First-principles data

According to PBEsol+DMFT, Fe3Ni2Pt [P3m1, trigonal] has a largest lasting moment of a d shell in the paramagnet of 2.385 μB and a largest instantaneous moment of a d shell of 2.672 μB.
According to DFT-PBEsol, In2MnS4Sn [I-42m, tetragonal] has an energy of formation of -0.3 eV/atom.
At the DFT-PBEsol level, chalcopyrite copper gallium selenide (under 0.5 GPa) shows a shear modulus (Hill average) of 30.68 GPa, a Young's modulus (Hill average) of 80.74 GPa, an elastic constant C11 of 98.69 GPa, an elastic constant C12 of 60.36 GPa and an elastic constant C13 of 60.24 GPa.
According to DFT-r2SCAN, WNbSi2 [P4mm] has a volume of 15 Å³/atom.
Experiment gives BaTiO3 (R3m) a volume of 12.83 Å³/atom (diffraction). At the optB86b-vdW level, rhombohedral barium titanium oxide [R3m, rhombohedral] shows a volume of 13 Å³/atom.
At the DFT (LDA) level, BaAg2SnS4 [I222] (-3.6% uniaxial strain along [010]) shows a calculated smallest direct gap of 1.082 eV.
At the AM05 level, CSc3Si [Pm-3m, cubic] shows a calculated band gap of 0.0 eV.
According to DFT-HSE06, HfInZn [P4/nmm, tetragonal] has a density of states within about 0.2 eV of the Fermi level of 0.392 states/eV per atom.
At the WC level, AsMn2NSr [Cmcm, orthorhombic] (with the lattice vectors of CaMn2NAs) shows a net moment of 0.0 μB/atom.
According to DFT (LDA), AuHfInZn [F-43m, cubic] has a volume of 18 Å³/atom.
When unstrained NiWO4 (monoclinic wolframite, P2/c) is measured, the highest zone-centre phonon is 892 cm⁻¹ (single crystal, 300 K, polarized Raman scattering). According to DFT-HSE06, nickel(II) tungstate [P2/c, monoclinic] ((010) biaxial strain, ε_∥ = +1.5%, ε_⊥ = 0) (remark: not the ground state; without LO-TO splitting) has a top optical phonon of 896 cm-1.
At the DFT-PBEsol level, B2La2NiPtRh4 [I4/mmm, tetragonal] shows a lowest optical phonon at the zone centre (negative if imaginary) of 45.15 cm⁻¹.
In the lab, unstrained AlAu2 (phase not stated) shows a band gap of 0 eV (metallic, no gap). At the WC level, MoSi2-type AlAu2 (ε_biax = -1% in the (001) plane) shows a calculated band gap of 0.0 eV.
At the HISS level, ordered La3As1.5P0.5 [Cm, monoclinic] (ε = +1.5% along [100], all other strain components zero) shows a calculated band gap of 0.0 eV.
According to DFT-r2SCAN, Mo2NbSi6 [C222, orthorhombic] ((001) biaxial strain, ε_∥ = +2%, ε_⊥ = 0) (remark: without LO-TO splitting) has a top optical phonon of 410 cm-1.
At the HSE12s level, ClH6IO2 [R3m, rhombohedral] (ε_biax = -3% in the (0001) plane) shows a calculated smallest direct gap of 5.563 eV.
According to N12, Ba2Zn2SiPb [P-6m2] (+1.5% shear strain between [1-100] and [11-20]) has a density of states within about 0.2 eV of the Fermi level of 0.415 states/eV per atom, an energy relative to the unstrained cell of 0.495 meV/atom and a shear stress of 0.365 GPa.
At the optB88-vdW level, ordered ZrS1.5Te0.5 [Pm, monoclinic] shows a density of states within about 0.2 eV of the Fermi level of 0.121 states/eV per atom.
According to PBEsol+D3(BJ)+SOC, LiInS2 [R3m] has a hole mass (harmonic mean over directions) of 0.707 m_e.
At the DFT (LDA) level, Cu6ZnGa [P-6m2] shows a calculated band gap of 0.0 eV.
At the PET-MAD-S 1.6 (machine-learned potential) level, BiCdNa [F-43m, cubic] shows a volume of 30 Å³/atom.
According to DFT-HSE06, AgIn2AsS2 [I-4m2] (at 1 GPa) has a calculated band gap of 0.8 eV.
At the DFT (LDA) level, Ca2HfSb4Zr [P2/m, monoclinic] shows a density of states within about 0.4 eV of the Fermi level of 0.281 states/eV per atom.
At the DFT-PBEsol level, Cd3MgSSeTe2 [Pm, monoclinic] shows a volume of 30 Å³/atom.
According to DFT-HSE06, Au3Ca2 [P-3m1, trigonal] has a calculated band gap of 0.0 eV.
At the rVV10 level, GaMg4Sn [P4/mmm, tetragonal] shows a lowest optical phonon at the zone centre (negative if imaginary) of 80.54 cm⁻¹.
Experimentally, SrO (Fm-3m) has a volume of 17.01 Å³/atom (diffraction). At the DFT-r2SCAN level, zincblende strontia (remark: doubtful: two programs disagree under PBEsol) shows a volume of 22 Å³/atom.
At the DFT-HSE06 level, AsBe2K2P [P-6m2, hexagonal] shows a calculated band gap of 1.6 eV.
According to r2SCAN+rVV10, Be2Cd3HgTe6 [P3m1, trigonal] has an energy of formation of -0.4 eV/atom.
At the r2SCAN+SOC level, In2La3 [I4/mmm, tetragonal] shows a density of states within about 0.2 eV of the Fermi level of 1.245 states/eV per atom.
At the r2SCAN+SOC level, AlCu4Ti [Cmmm, orthorhombic] shows a density of states within about 0.2 eV of the Fermi level of 0.289 states/eV per atom.
At the RPA@r2SCAN level, ordered In0.4Sc0.6N [C2/m, monoclinic] shows an energy of formation of -1.2 eV/atom.